zinc-blende BeTe by PBEsol, Reuss's bound at 300 K, on the crystal relaxed again in that => bulk elastic modulus 58 GPa; vs measured: bulk modulus 66.8 GPa (zinc blende (B3), powder, 300 K)
monoclinic CsBiGeS₄ in P2₁/c, monoclinic by HSE06 hybrid DFT => volume 31 Å³/atom; vs measured: volume 28.72 Å³/atom (153 K, diffraction)
permingeatite (Cu₃SbSe₄) by optB88-vdW => volume 23 Å³/atom; vs measured: volume 22.59 Å³/atom (diffraction)
orthorhombic Na₂ZnSn₂S₆ in Fdd2, orthorhombic by optB86b-vdW => lattice parameter a 13.045 Å, cell length b 23.497 Å, lattice parameter c 7.252 Å; vs measured: a = 12.951, b = 23.58, c = 7.285 Å (293 K, diffraction, on the paper's own axes)